First-principles data

| compound | symmetry | case | functional | result | observed |
|---|---|---|---|---|---|
| Fe₂CeP₂ | I4/mmm | - | GGA-PBEsol | net moment 0.00 μB/atom | - |
| (112̄0)-oriented InZn₃Cd₁₂NTe₁₅ surface | R3m | - | r²SCAN | surface energy 0.27 J/m2 | - |
| (001)-oriented Nb₃CsO₈ surface | Pnma | - | the study of adsorption in HSE06 (starting from r2SCAN's structures) | adsorption energy of OH by HSE06 2.46 eV | - |
| GaAg₁₄Li₃Br₁₈ | P31m | - | HSE | calculated band gap 2.03 eV | - |
| WSi₂N₄ | P6₃/mmc | - | HSE | net moment 0.00 μB/atom | - |
| Al₆TiSc₂ | I4₁/amd | - | linear response in LDA | largest Stoner factor 0.69 | - |
| ilmenite-type NaNbO3 | R-3 | - | HSE | calculated least direct gap 5.66 eV | NaNbO3 (Pbcm): smallest direct gap 4.45 eV (295 K, spectroscopic ellipsometry) |
| Ga₂Mg₄N | I4₁/amd | - | r²SCAN | density 3.69 g/cm³; energy above competing phases -2 meV/atom; cohesive energy 2.91 eV/atom; states at Fermi level 0.11 per eV per atom | - |
| IrSbI | P-3m1 | - | HSE | calculated least direct gap 2.03 eV | - |
| LaCoSi | P4/nmm | (001) surface | r²SCAN | surface energy 0.37 J/m2 | - |
| Hf₃W₂P₆O₂₄ | R3 | - | r2SCAN+U | volume 13.9 Å³/atom | - |
| Ca15OsO16 | Cmmm | - | HSE | calculated band gap 3.12 eV | - |
| (001)-oriented RuMgSi surface | P4/nmm | sites: 2 | RPA, on RPBE's structures | adsorption energy of H in the RPA -0.38 eV; adsorption energy of CO in the RPA -0.48 eV; adsorption energy of H less that of CO in the RPA 0.11 eV | - |
| YLiTe₅ | Cmcm | compare: mixture | GGA-PBEsol | band gap in PBEsol 0.00 eV | - |
| Hf₃N₄ | R3̄m | - | r²SCAN | density 10.39 g/cm³; cohesive energy 7.27 eV/atom | Hf3N4 (cubic (c-Hf3N4), I-43d): density 13.06 g/cm³ |
| Ni₆Sc₃Si₂ | Im3̄m | - | r²SCAN | shear modulus 86 GPa; Young's modulus 216 GPa | - |
| Pd₆Ge₂Bi | P6̄2m | - | r2SCAN+rVV10 | shear modulus 39 GPa; Young's modulus 109 GPa | - |
| TbLu3Fe4Si8 | Pmm2 | (105) surface | r²SCAN | surface energy 1.26 J/m2 | - |
| orthorhombic Ca₂Si | Pnma | - | r²SCAN | volume 27.5 Å³/atom | - |
| (310)-oriented PdRe₃Ti₄ surface | P4/mmm | - | r²SCAN | surface energy 2.90 J/m2 | - |
| 2H-MoS2 | P63/mmc | - | r2SCAN+D4 | volume 18.2 Å³/atom | volume 17.73 Å³/atom (diffraction) |
| HfKS₂ | P6₃/mmc | - | a learned potential, on a structure that the potential relaxed and DFT didn't | volume by a learned potential, on a structure that it relaxed and DFT didn't 21.36 Å³ per atom; formation energy by a learned potential, on a structure that it relaxed and DFT didn't -1.675 eV per atom; energy above rivals by a learned potential, on a structure that it relaxed and DFT didn't 52 meV per atom | - |
| Al₂Te₃ | Cmc2₁ | - | r²SCAN | electronic permittivity by r2SCAN 7.00 | - |
| (101̄)-oriented SnNiLi surface | P2₁/m | nonmagnetic calculation | r²SCAN | surface energy 0.88 J/m2 | - |
| GaCu₆Ni₅ | P6₃ | - | HSE | calculated band gap 0.00 eV | - |
| Ti₅N₆ | C2/m | - | r²SCAN | shear modulus 185 GPa; Young's modulus 446 GPa | - |
| (111)-oriented Bi₃Se₂S₂ surface | C2/m | - | r²SCAN | adsorption energy of whole H2O in r2SCAN -0.42 eV | - |
| Cu₂Ca₂Si | I4/mmm | - | r²SCAN | shear modulus 21 GPa; Young's modulus 57 GPa | - |
| HfSiO₄ | I4₁/amd | - | r²SCAN | electrons' distance to the next band at their edge 0.08 eV; holes' least distance to the next band, among the states near their edge 0.18 eV; hole mass in the lightest direction 1.85 mₑ; hole mass in the heaviest direction 6.11 mₑ; distance from the holes' edge to the other spin's 0.00 eV; holes' distance to the next band at their edge 0.56 eV | - |
| B5C2N5 | Cm | - | r²SCAN | shear modulus 95 GPa; Young's modulus 230 GPa | - |
| Ru₃NiSb₈ | P2/m | - | r²SCAN | bulk modulus 114 GPa | - |
| Cu₂LiSe₂ | P4̄2₁m | - | r²SCAN | volume 17.8 Å³/atom | - |